First-principles data

When Ag7Ga [Fmmm] is calculated with GFN1-xTB (tight binding), the mean atomic volume is 18.6 Å3/atom.
When SrFeSn3 [I4mm] is calculated with PBEsol, the mean atomic volume is 24.3 Å3/atom.
When Al6TiW2 [#21] (P = 3 GPa) is calculated with SOGGA, the mean atomic volume is 15.1 Å3/atom.
When Al4Fe2Mn [#166] is calculated with PET-OMat-S (machine-learned potential), the mean atomic volume is 13.6 Å3/atom.
When half-Heusler TiNiGe [F-43m] (+2.4% uniaxial strain along [111]) is calculated with LDA, the mean atomic volume is 14.3 Å3/atom.
We ran PET-OMat-S (machine-learned potential) on Ag5ClSe2 [#12] and found that its mean atomic volume is 22.1 Å3/atom.
When Pt6SiSr2 [#12] (ε_[100] = -1.5%, uniaxial) is calculated with HSE06, the mean atomic volume is 18.4 Å3/atom.
We ran MACE-MPA-0 (machine-learned potential) on Cs3SnSb3 [Cm] and found that its mean atomic volume is 45.8 Å3/atom.
We ran PBEsol on La6InGa [P-6m2] (at 3 GPa) and found that its mean atomic volume is 27.8 Å3/atom.
When As2CaLaPd2 [#164] is calculated with r2SCAN, the mean atomic volume is 21.9 Å3/atom.
In experiments on Si (Fd-3m), the volume is 20.02 Å³/atom (300 K, diffraction). When silicon-VII is calculated with LDA, the mean atomic volume is 13.9 Å3/atom.
We ran r2SCAN on Pb6SiO8 [F-43m] and found that its mean atomic volume is 20.1 Å3/atom.
When Hf2NPd [#63] (ε_[100] = +1%, uniaxial) is calculated with MACE-MPA-0 (machine-learned potential), the mean atomic volume is 15.0 Å3/atom.
When Ge4HfPt4Zr2 [#71] (P = 2 GPa) is calculated with HSE06, the mean atomic volume is 16.9 Å3/atom.
When Co4Ga3Sn [#123] (ε_[100] = -1.5%, uniaxial) is calculated with r2SCAN, the mean atomic volume is 12.3 Å3/atom.
We ran r2SCAN on CuTl5 [#123] and found that its mean atomic volume is 26.3 Å3/atom.
We ran PET-MAD-S 1.6+D3(BJ) (machine-learned potential) on MgO2Zn [#12] (P = 8 GPa) and found that its mean atomic volume is 9.0 Å3/atom.
When Be2SSe [#122] is calculated with r2SCAN, the mean atomic volume is 15.8 Å3/atom.
When LuRhIn5 [P4/mmm] is calculated with MACE-MPA-0 (machine-learned potential), the mean atomic volume is 23.0 Å3/atom.
We ran HSE06 on Na3Ba3As2Bi [P-62m] (at 3 GPa) and found that its mean atomic volume is 29.6 Å3/atom.
We ran PBEsol on Ga2Mn3Si [#65] and found that its mean atomic volume is 12.2 Å3/atom.
Measurements on ScN (Fm-3m) find a volume of 11.46 Å³/atom (diffraction). We ran PBEsol on cubic scandium nitride and found that its mean atomic volume is 11.2 Å3/atom.
When BaO6Pb5 [#12] is calculated with PBEsol, the mean atomic volume is 18.3 Å3/atom.
When CuInNi2Sb [#156] is calculated with mBEEF, the mean atomic volume is 15.6 Å3/atom.
When CoNi2PtSi5 [#44] (under biaxial strain of +1.5% in the (001) plane) is calculated with PET-OMat-S (machine-learned potential), the mean atomic volume is 13.7 Å3/atom.
When SrAs2O6 [P-31m] (at 7.5 GPa) is calculated with r2SCAN, the mean atomic volume is 11.8 Å3/atom.
We ran PET-OMat-S+D3(BJ) (machine-learned potential) on C5H8Cl8V2O5 [#14] and found that its mean atomic volume is 15.5 Å3/atom.
When WRu5Al4 [P4/mmm] is calculated with HSE06, the mean atomic volume is 13.5 Å3/atom.
We ran r2SCAN on Ag3InY4 [#123] and found that its mean atomic volume is 24.5 Å3/atom.
We ran MACE-MPA-0 (machine-learned potential) on AgCuSe4Y2 [#6] (under biaxial strain of +2.4% in the (001) plane) and found that its mean atomic volume is 26.0 Å3/atom.
We ran rev-vdW-DF2 on CdS3Sn2 [#63] and found that its mean atomic volume is 23.3 Å3/atom.
We ran GAM on Cu2S2Se2SnZn [#5] and found that its mean atomic volume is 23.3 Å3/atom.